Simulation summary

cubic cobalt diselenide (Pa-3) by DFT-PBE -> ΔH_f -0.3 eV per atom [expt.: formation enthalpy -92.5 kJ/mol (298.15 K, from cell measurements at 343 to 431 K, electrochemical cell)]
TiBeLu2O6 (Pc) by r2SCANh -> calculated VBM–CBM gap 4.7 eV
sodium metasilicate (Cmc21) by DFT-PBE -> volume 13 Å³ per atom [expt.: volume 12.58 Å³/atom (diffraction)]
ScFeNa2O4 (R-3m) by r2SCAN+U -> ΔH_f -2.5 eV per atom
FeOCl-type zirconium nitride iodide by r2SCAN+D3 -> volume 24 Å³ per atom
ordered Cs0.5Na0.5FeO2 (P21), transition: Néel by r2SCAN fit to orders, Monte Carlo -> antiferromagnetic ordering temperature T_N by total-energy mapping 1144 K
Na2SO4 (I-42d) by DFT-PBE -> net magnetization 0.0 μ_B/atom
MnCuY2O6 (P21/c) by DFT (r2SCAN) -> ΔH_f -2.7 eV per atom
antiperovskite Sr3SbN (Pm-3m) by hybrid DFT (HSE06) -> calculated minimum direct band gap 0.95 eV [expt.: band gap 1.15 eV (powder, diffuse reflectance)]
BePt (Pm-3m) by DFT (r2SCAN) -> ΔH_f -0.8 eV per atom
Mo2AcLaN6 (R3) by r2SCAN+D4 -> ΔH_f -1.2 eV per atom
silver antimony telluride (R-3m) by hybrid DFT (HSE06) -> net magnetization 0.0 μ_B/atom
cesium hexafluorotantalate (R-3) by hybrid DFT (HSE06) -> calculated minimum direct band gap 8.70 eV
RuPbO3 (Imma) by DFT (r2SCAN) -> net magnetization 0.4 μ_B/atom
MnFeO4H2 (Fdd2) by r2SCAN+U -> largest atomic magnetic moment 3.90 μ_B, J_s 0.17 T, lowest energy among non-FM spin configurations, referenced to FM -124.8 meV per magnetic atom
TlSm (P4/mmm) by DFT-PBE -> volumetric mass density 10.26 g/cm^3, decomposition energy (negative if stable) 1 meV per atom, density of states at the Fermi level 0.70 per eV per atom
Cr3O5 (C2/c) by hybrid DFT (HSE06) -> bandgap calculated with the HSE06 hybrid functional 0.15 eV
CuTiB (Cmcm) by DFT-PBE -> volumetric mass density 6.16 g/cm^3, decomposition energy (negative if stable) -13 meV per atom, energy of cohesion 5.62 eV per atom, density of states at the Fermi level 0.38 per eV per atom
AlLi5S4 (P21/m) by r2SCANh -> ΔH_f -1.5 eV per atom
WNBr3 (P21/m) by r2SCAN+rVV10 -> net magnetization 0.0 μ_B/atom
K3CuMn2Te4 (Cm) by DFT (r2SCAN) -> ΔH_f -0.8 eV per atom
Sn3Ba (P63/mmc) by DFT (r2SCAN) -> volumetric mass density 6.34 g/cm^3, decomposition energy (negative if stable) 27 meV per atom, energy of cohesion 3.45 eV per atom, density of states at the Fermi level 0.40 per eV per atom
β-RuP4 (P-1) by mBJ -> calculated minimum direct gap minus fundamental gap with the modified Becke–Johnson potential 0.17 eV
SnAuLa (P-6m2), ISPIN = 1 by DFT (r2SCAN) -> volume 27 Å³ per atom
CoEuO3 (Pm-3m) by DFT-PBE -> ΔH_f -1.9 eV per atom
Pb2AgSbTe4 (P4/mmm) by HSE06 with spin-orbit coupling -> calculated VBM–CBM gap 0.0 eV
CsF3 (Pnnm) by B3LYP -> net magnetization 0.0 μ_B/atom
La3BiO4Cl4 (Amm2) by r2SCAN+rVV10 -> volumetric mass density 6.00 g/cm^3, energy of cohesion 5.73 eV per atom
vanadium monoxide (Pmmn), start: HSE06 by spin-polarised G₀W₀@HSE06 (with PBE+U's spin-orbit coupling added) -> HSE06+G0W0 band gap with spin-orbit coupling 3.30 eV, conduction band edge spin splitting (HSE06+G0W0 with SOC) 0.00 eV, offset of the lowest unoccupied d level above the conduction band edge from HSE06-based G₀W₀ including spin-orbit coupling 0.48 eV
CsPbO4C (P1) by DFT (r2SCAN) -> volumetric mass density 5.55 g/cm^3, energy of cohesion 4.71 eV per atom
SrZrO3 (Cmcm) by DFT (r2SCAN) -> ΔH_f -3.6 eV per atom [expt.: SrZrO3 (Pnma): formation enthalpy -1767.3 kJ/mol (298 K)]
(C7H13N)(CBr4) (R3m) by r2SCAN+D4 -> net magnetization 0.0 μ_B/atom